[PBEsol] HfWO5 in Pm, No. 6: enthalpy of formation = -2.67 eV per atom
[PET-OMat-S (machine-learned potential)] ordered W0.5Mo0.5N in P3m1, No. 156: lowest optical phonon frequency at Γ (imaginary shown as negative) = 85.37 cm-1
[MACE-MPA-0 (machine-learned potential)] ordered Cd0.25Zn0.75O in Cm, No. 8 (remark: without LO-TO splitting): highest-frequency Γ mode without LO–TO splitting = 507 cm-1
[PBEsol] FeB-type YCu: enthalpy of formation = -0.24 eV per atom; vs experiment: YCu (Pm-3m): formation enthalpy = -39 kJ/mol
[LDA] TaAg3 in Pm-3m, No. 221: DOS near EF (about ±0.2 eV) = 1.762 states/eV per atom, avg. Fermi velocity vF = 2.219 10⁵ m/s
[PBE] Ca2SiCO6 in R32, No. 155, biaxial ε∥ = +1.2%, (0001) plane: theoretical minimum direct band gap = 3.889 eV
[SevenNet-l3i5 (machine-learned potential)] Zn3TeO6 in R3, -1.2% biaxial strain in the (0001) plane: average volume per atom = 11.1 A^3/atom; vs experiment: unstrained Zn3TeO6 (C2/c): volume = 11.32 Å³/atom (293 K, diffraction)
[SevenNet-0 (machine-learned potential)] lithium hexafluorostannate in P-31m, No. 162: C44 = 40.04 GPa, Poisson's ratio (Voigt–Reuss–Hill average) = 0.252, longitudinal wave velocity of the polycrystalline aggregate = 5.023 km s⁻¹, S-wave velocity of the polycrystalline material = 2.892 km s⁻¹, elastic Debye temperature θD = 425.4 K
[PBE+D3(BJ)] Sb4OSe4Te in Cm, No. 8, biaxial ε∥ = -1.5%, (100) plane: longest Te bond length in the first coordination shell = 3.453 Å, lattice strain Δd/d0 of the (100) planes = 1.355 %
[r²SCAN] CoNiGe2 in Pmc21, No. 26, biaxial ε∥ = +2%, (100) plane: DOS near EF (about ±0.2 eV) = 0.358 states/eV per atom, strain-induced change in total energy = 5.373 meV atom⁻¹, avg. in-plane stress (+ = tension) = 2.794 GPa
[r²SCAN] lead manganite in P63/mmc, No. 194: average volume per atom = 12.8 A^3/atom
[SevenNet-0 (machine-learned potential)] KCuMnN2 in P-4m2, No. 115 (remark: without LO-TO splitting): highest-frequency Γ mode without LO–TO splitting = 450 cm-1
[LDA] lithium hexafluorotitanate in P42/mnm, No. 136: average volume per atom = 9.9 A^3/atom; vs experiment: volume = 10.64 Å³/atom (diffraction)
[PBEsol] ordered Hf0.5Ti0.5Se2 in P21/m, No. 11: calculated density = 7.131 g/cc, average nearest-neighbor distance = 2.606 Å, lattice constant a = 7.153 Å, b lattice parameter = 3.776 Å, lattice parameter c = 9.688 Å, conventional-cell β = 105.2 °
[PBE0@PBE] ordered In0.75Ga0.25S in P3m1, No. 156, in the In3GaSe4 lattice: theoretical VBM–CBM gap = 1.77 eV
[r²SCAN] W3NbGeSi7 in Cm, No. 8: calculated density = 9.096 g/cc, average nearest-neighbor distance = 2.616 Å, lattice constant a = 8.564 Å, b lattice parameter = 3.235 Å, lattice parameter c = 12.59 Å, conventional-cell β = 106.9 °
[PW91] WMoCuAl5 in P4/mmm, No. 123, biaxial ε∥ = -0.8%, (001) plane: average volume per atom = 14.6 A^3/atom
[PET-MAD-S 1.6 (machine-learned potential)] Sn2Pb3Si3 in R3m, No. 160, biaxial ε∥ = -1%, (0001) plane: average volume per atom = 31.1 A^3/atom
[PBE] GeSi11 in Cm, No. 8: Ge-site bond length averaged over the 4 nearest neighbours = 2.408 Å
[PET-OMAD-S (machine-learned potential)] ordered SrI0.25Br1.75 in Cm, No. 8: lowest optical phonon frequency at Γ (imaginary shown as negative) = 11.81 cm-1
[LDA] selenium in P3121, No. 152 (remark: without LO-TO splitting): highest-frequency Γ mode without LO–TO splitting = 198 cm-1; vs experiment: highest zone-centre phonon = 237 cm⁻¹ (trigonal selenium, single crystal, A1, Raman)
[WC] Y6AlC2Pb in P4/mmm, No. 123, biaxial ε∥ = -3%, (001) plane: DOS at EF = 0.304 states/eV per atom, strain-induced change in total energy = 30.03 meV atom⁻¹, avg. in-plane stress (+ = tension) = -7.337 GPa
[PBE+D3(BJ)] In2GaAlAs4 in Pm, No. 6 (remark: doubtful: it includes the strain energy of another functional's geometry): enthalpy of formation = -0.26 eV per atom
[PBEsol] BaCaSn2O6 in I-42m: electron effective mass = 0.29 m₀
[r²SCAN] CuZn2O3 in P3m1, No. 156: average volume per atom = 11.7 A^3/atom
[HSE06@PBE] ordered Mg0.5Hg0.5I2 in P-4m2, No. 115, +1.5% biaxial strain in (001), no Poisson relaxation: theoretical VBM–CBM gap = 2.67 eV
[LDA] Cd6As3Bi in R-3m, No. 166: DOS near EF (about ±0.2 eV) = 0.418 states/eV per atom
[PET-OMat-S (machine-learned potential)] Ti4Si3Ge in P2/m, +2.4% biaxial strain in the (001) plane: average volume per atom = 15.5 A^3/atom
[HSE06] rock-salt calcium sulphide in Fm-3m, No. 225, biaxial ε∥ = -1.2%, (111) plane: theoretical minimum direct band gap = 4.268 eV; vs experiment: unstrained CaS (NaCl structure, Fm-3m): smallest direct gap = 5.34 eV (2 K, at X)
[PBE] V2TaNbO8 in C222, No. 21, biaxial ε∥ = -3%, (001) plane: average volume per atom = 12.1 A^3/atom
[PBE+D3(BJ)] WMoSe4 in P-3m1, +1.5% biaxial strain in the (0001) plane: lattice constant a = 3.325 Å, lattice parameter c = 25.34 Å, calculated density = 8.153 g/cc, average nearest-neighbor distance = 2.539 Å, minimum distance from W to its nearest neighbors = 2.543 Å, longest W bond length in the first coordination shell = 2.543 Å
[PBEsol] Lu2Pt8GaSb in R3m, No. 160: enthalpy of formation = -0.70 eV per atom